{"formula": "AlSiSe", "sg": "R3̄m, rhombohedral", "xc": "r²SCAN+D4", "atomic volume [Å³ per atom]": 23.5}
{"formula": "Ta₂Te₂Se", "sg": "P2₁/m, monoclinic", "xc": "r²SCAN", "atomic volume [Å³ per atom]": 23.3}
{"formula": "KNb₄O₆", "sg": "P4/mmm, tetragonal", "xc": "r²SCAN", "atomic volume [Å³ per atom]": 12.9, "expt.": "volume = 12.86 Å³/atom (diffraction)"}
{"formula": "Ca₂Si₃", "sg": "Cmcm, orthorhombic", "xc": "r²SCAN", "atomic volume [Å³ per atom]": 21.8}
{"formula": "Zr4TaC4", "sg": "I4/m", "xc": "PBEsol", "atomic volume [Å³ per atom]": 13.7}
{"formula": "Ba₃Zn₄", "sg": "Immm, orthorhombic", "xc": "r²SCAN", "atomic volume [Å³ per atom]": 33.0}
{"formula": "monoclinic LiYO₂", "xc": "r²SCAN0", "atomic volume [Å³ per atom]": 12.8, "expt.": "volume = 12.87 Å³/atom (diffraction)"}
{"formula": "Fe₄Ni₅", "sg": "I4/mmm, tetragonal", "xc": "r²SCAN", "atomic volume [Å³ per atom]": 11.1}